Calculated properties

Calculations on MnNiO2 (P4/mmm) with MACE-MPA-0 (machine-learned potential) yield a volume of 10.6 Å³ per atom.
With B3LYP, we obtain for rutile TiO$_{2}$ (P4$_{2}$/mnm) (biaxial ε$_{∥}$ = -0.75%, (001) plane) a theoretical smallest direct gap of 3.647 eV. Measurements on unstrained TiO2 (rutile, P42/mnm) find a smallest direct gap of 3.2 eV.
With PET-OMat-S (machine-learned potential), we obtain for zinc-blende HgSe (F-43m) (-1.2% biaxial strain in the (001) plane) (remark: without LO-TO splitting) a top optical phonon of 119 cm⁻¹. Measurements on unstrained HgSe (F-43m) find a highest zone-centre phonon of 132 cm⁻¹ (far-infrared reflectivity).
With PBEsol, we obtain for ScInGaN$_{3}$ (Cm) a volume of 13.6 Å³ per atom.
With PBE, we obtain for Sn4SSeTe2 (Pmm2, no. 25) (lattice parameters set to Pb4SSeTe2 values) a mean distance to the nearest neighbour of 2.971 Å and a mean distance from the Sn site to its 6 nearest neighbours of 3.185 Å.
With LDA, we obtain for Co$_{3}$NiSi$_{4}$ (R3) (biaxial ε$_{∥}$ = +2%, (11$\bar{2}$0) plane) a volume of 10.7 Å³ per atom.
With PBEsol, we obtain for cubic HgFeAl4Se8 (F-43m, no. 216) (biaxial ε∥ = +0.75%, (001) plane) a net moment of 0.29 μB per atom.
Calculations on ZnSiAs2 (P3m1) with LDA yield an energy of formation of -0.07 eV per atom. Experiment gives ZnSiAs2 (I-42d) a formation enthalpy of -92.9 kJ/mol, or -0.241 eV/atom.
With PBE, we obtain for Fe$_{3}$Co$_{2}$Ni (P2/m) a net moment of 2.06 μB per atom.
Calculations on TaNbC$_{2}$ (P$\bar{6}$m2) with MACE-MPA-0 (machine-learned potential) yield a volume of 13.1 Å³ per atom.
Calculations on NiB (Cmcm) (+1.5% uniaxial strain along [001]) with PET-MAD-S 1.6 (machine-learned potential) yield a volume of 7.9 Å³ per atom. Experiment gives unstrained NiB (Cmcm) a volume of 8.02 Å³/atom (diffraction).
With PBE, we obtain for C2GaV (P3m1, #156) (ε_[0001] = -2.25%, uniaxial) a theoretical smallest direct gap of 1.142 eV.
With SevenNet-0 (machine-learned potential), we obtain for Mn$_{3}$Fe$_{4}$Ni (C2/m) (remark: doubtful: it relaxed to a cell whose proportions differ from the given one's by over 8%) a lowest optical phonon at the zone centre (negative if imaginary) of -46.00 cm⁻¹.
Calculations on In$_{2}$GaAl$_{3}$N$_{6}$ (Cm) (ε$_{biax}$ = +1.5% in the (001) plane, all other strains zero) with PBEsol yield a theoretical smallest direct gap of 1.542 eV.
Calculations on PbSi$_{5}$N$_{8}$ (F$\bar{4}$3m) with HSE06 yield a theoretical smallest direct gap of 3.788 eV.
With HSE06, we obtain for Cs2SiF6 (Fm-3m) (-1% uniaxial strain along [111]) a theoretical band gap of 9.44 eV.
Calculations on BC$_{2}$N (P222$_{1}$) (biaxial ε$_{∥}$ = -2.4%, (010) plane) with PBE0 yield a theoretical smallest direct gap of 4.124 eV.
Calculations on CaPbF$_{4}$ (P4/nmm) with rev-vdW-DF2 yield an energy of formation of -3.05 eV per atom.
Calculations on MgTaHg$_{6}$ (P$\bar{6}$m2) with PET-OMat-S (machine-learned potential) yield a lowest optical phonon at the zone centre (negative if imaginary) of -30.10 cm⁻¹.
With SevenNet-0 (machine-learned potential), we obtain for In$_{3}$Au$_{2}$AlSb$_{6}$ (C222) a lowest optical phonon at the zone centre (negative if imaginary) of 29.07 cm⁻¹.
With LDA, we obtain for Al$_{4}$TeSe$_{2}$S (P3m1) an energy of formation of -0.62 eV per atom.
With GW (G₀W₀@PBE), we obtain for B1 CaS ([110]–[001] shear strain: +6.75%) a theoretical band gap of 3.98 eV. When unstrained CaS (NaCl type, Fm-3m) is measured, the band gap is 4.43 eV (single crystal, 2 K, indirect, X conduction band to Γ valence band).
Calculations on Hf$_{3}$ZrN$_{4}$ (C2/c) with LDA (remark: doubtful: it includes the strain energy of another functional's geometry) yield an energy relative to the C2/m order with 42% unlike pairs of -0.159 meV/atom.
With PBEsol, we obtain for Fe$_{3}$Pd$_{2}$ (I4/mmm) (using the Fe$_{3}$Ni$_{2}$ cell parameters) a net moment of 1.47 μB per atom.